Zr4C2NO in Cmmm
functional: PBEsol
volume: 12.3 A^3/atom

Mn2ReCdGe2 in Cccm
functional: HISS
volume: 19.0 A^3/atom

MgZrN2 in I41/amd
functional: PBEsol
volume: 11.3 A^3/atom

Fe4B3 in C2/c
functional: PBEsol
volume: 8.3 A^3/atom

BaSrBi2O5 in Pnma
functional: r2SCAN
volume: 20.6 A^3/atom

CdZn2S2Se in P63mc
functional: r2SCAN
volume: 22.5 A^3/atom

BiPO4 in Cmcm
functional: MACE-MPA-0+D3(BJ) (machine-learned potential)
volume: 13.3 A^3/atom
measured: BiPO4 (P21/m): volume = 13.44 Å³/atom (diffraction)

NaICl2 in P63/mmc
functional: r2SCAN
volume: 32.1 A^3/atom

SrCdAsI in R-3m
functional: PET-OMat-S+D3(BJ) (machine-learned potential)
volume: 31.9 A^3/atom

pyrite-type PbO2 in Pa-3
functional: r2SCAN
volume: 13.0 A^3/atom
measured: PbO2 (P42/mnm): volume = 13.88 Å³/atom (diffraction)

Mg2Y2Pd8SnPb3 in Cm
functional: PBEsol
volume: 18.3 A^3/atom

Cd3SnS2TeSe in Pmm2
functional: PBEsol
volume: 23.1 A^3/atom